First-principles data

Compound	Symmetry	Theory	Result	experiment
tetragonal Al4 Ca2 Ga1 Zn3	P-4m2	r2SCAN meta-GGA	mean interband ε2 from 800 to 2500 nm 19	-
cubic Au1 Ga1 Mg1 Pd1	F-43m	r2SCAN meta-GGA	mean interband ε2 from 800 to 2500 nm 16	-
Y2Ru2Al	Cmce	r2SCAN meta-GGA	nearest neighbours (Ru–Al) 2.48 Å; nearest neighbours (Y–Ru) 2.88 Å	-
monoclinic Co2 O6 Sr3	C2	r2SCAN+U	electrons per atom (filled shells, Co 3d) 7.0; band centre from the Fermi level (filled shells, Co 3d) -4.05 eV; electrons per atom (filled shells, O 2p) 5.2; band centre from the Fermi level (filled shells, O 2p) -2.69 eV	-
orthorhombic F4 Mg1 Mn1	Cmmm	r2SCAN+U	mean Bader basin volume (Mg) 4.6 Å³; mean Bader basin volume (Mn) 9.8 Å³; mean Bader basin volume (F) 14.4 Å³	-
monoclinic As4 Ca2 Na4 Ti1	Cc	r2SCAN+rVV10	mean Bader basin volume (Na) 10.8 Å³; mean Bader basin volume (Ca) 15.2 Å³; mean Bader basin volume (Ti) 11.5 Å³; mean Bader basin volume (As) 47.6 Å³	-
La5Bi3Br	P63/mcm	r2SCAN+rVV10	volume 31.3 Å³ per atom	volume 31.03 Å³/atom (diffraction)
monoclinic As1 Au1 Sn3	C2/m	r2SCAN+rVV10	electrons per atom (filled shells, As 4s) 1.7; band centre from the Fermi level (filled shells, As 4s) -11.00 eV; electrons per atom (filled shells, As 4p) 3.5; band centre from the Fermi level (filled shells, As 4p) -3.24 eV	-
tetragonal Pt4 Rh5	I4/mmm	r2SCAN meta-GGA	mean Bader charge (Rh) 0.16 e; mean Bader charge (Pt) -0.20 e	-
orthorhombic Al2 Au5 Sr1	Immm	r2SCAN meta-GGA	resistivity times mean free path along worst axis 19.8 ×10⁻¹⁶ Ω m²	-
hexagonal gadolinium dioxymonocyanamide	P63/mmc	r2SCAN shifted to the HSE06 gap	onset of direct absorption at 1 per μm 5.13 eV; computed onset above band gap 0.04 eV; onset of direct absorption at 10 per μm 5.47 eV; direct absorption at 589 nm 0.00 per μm; efficiency of an ideal solar cell 0.5 μm thick by direct absorption 0.0 %	-
orthorhombic Al3 Cu2 Hf2	Cmcm	r2SCAN meta-GGA	states at the Fermi level per eV per atom of its element (Hf 5d) 0.80; states at the Fermi level per eV per atom of its element (Cu 3d) 0.092; states at the Fermi level per eV per atom of its element (Al 3p) 0.26	-
tetragonal La6 Mg1 Zn1	I4/mmm	r2SCAN meta-GGA	shear modulus 19.4 GPa; Young's modulus 48.2 GPa; Poisson ratio 0.24; density 5.67 g/cm³; hydrostatic bulk modulus 31.1 GPa; universal anisotropy index 1.6	-
orthorhombic Br6 Cu1 Mn2	Ibam	r2SCAN+U+rVV10	quadrupole coupling size (Mn) 16.9 MHz; highest NQR line (Mn) 4.92 MHz	-
triclinic Ca1 O8 P2 Pa1	P-1	HSE06 hybrid DFT	sizes of the largest moments within atomic spheres (Pa) 0.84 μB	-
Sm(NO3)3·6H2O	P-1	r2SCAN+rVV10	electrons per atom (filled shells, N 2p) 1.8; band centre from the valence band top (filled shells, N 2p) -7.61 eV; electrons per atom (filled shells, H 1s) 0.4; band centre from the valence band top (filled shells, H 1s) -6.60 eV; electrons per atom (filled shells, Sm 5d) 1.1; band centre from the valence band top (filled shells, Sm 5d) -3.56 eV	-